First-principles data

Task: estimate the GLLB-SC result for a sheet of α-SnSe (Pnma) (1 layer) (remark: doubtful).
Answer: hole mass (harmonic mean over directions) 0.142 m_e

Q: What does DFT (PBE) give for a neutral Nb vacancy in HfNbW2C3 (R3m) (28-atom cell, from the pure elements)?
A: The formation energy is 4.74 eV.

Q: What does DFT-LDA give for a 2D sheet of Bi2AsSb3Se4Te5 (remark: doubtful)?
A: The electron affinity is 4.66 eV.

Task: estimate the DFT-LDA result for a neutral S vacancy in TiS2 (I41/amd) (24-atom cell).
Answer: theoretical gap between filled and empty levels 0.000 eV

Task: estimate the DFT (PBE) result for Pd (Fm-3m).
Answer: volume 15.3 Å³/atom
Experimentally, it has a volume of 14.75 Å³/atom (diffraction).

Q: What does PBE+D3(BJ) give for a sheet of InGaSSe (R3m) (3 layers) (remark: doubtful)?
A: The electron affinity is 4.04 eV.

Task: estimate the PBEsol+D3 result for a Te(As) center (next to 1 Al and 3 Ga) in CuPt-ordered GaAlAs2 (1-in-14 replacement) (remark: doubtful: it includes the strain energy of another functional's geometry).
Answer: substitution energy 1.06 eV

Q: What does DFT (PBEsol) give for alpha-LiH2N (No. 82)?
A: The lattice constant a is 4.905 Å and the lattice constant c is 10.24 Å.
In the lab, it shows a = 5.038, c = 10.265 Å (295 K, synchrotron X-ray powder diffraction).

Task: estimate the DFT (PBEsol) result for beta-tin nitride (No. 176).
Answer: volume 16.5 Å³/atom

Q: What does PBE+D3 give for the (11-20) surface of GaBSb2 (P3m1) (7.9 Å film)?
A: The electron affinity is 3.97 eV.

Q: What does PBE0 give for Si3GeC4 (No. 215)?
A: The theoretical band gap is 3.27 eV.

Task: estimate the PET-OMat-S+D3(BJ) (machine-learned potential) result for a S(i)^{0} center in Mo2SSe3 (No. 156) (24-atom supercell, referenced to the pure elements).
Answer: formation energy 2.45 eV

Q: What does DFT (PBEsol) give for a neutral Ru-on-Mo antisite in MoRu (P-6m2) (under +1.6% of biaxial strain in the (0001) plane, 36-atom cell)?
A: The mean outward shift of the defect site's first shell of neighbours is -0.021 Å and the largest shift of a host atom is 0.025 Å.

Task: estimate the LAK result for a 2D sheet of In5GaSe6 (remark: doubtful).
Answer: electron affinity 3.83 eV

Q: What does DFT (PBEsol) give for PtCuAl3 (P3m1)?
A: The density of states within about 0.2 eV of the Fermi level is 0.202 states/eV per atom.

Task: estimate the PW91 result for ScInAl2O6 (No. 146).
Answer: formation energy -2.76 eV/atom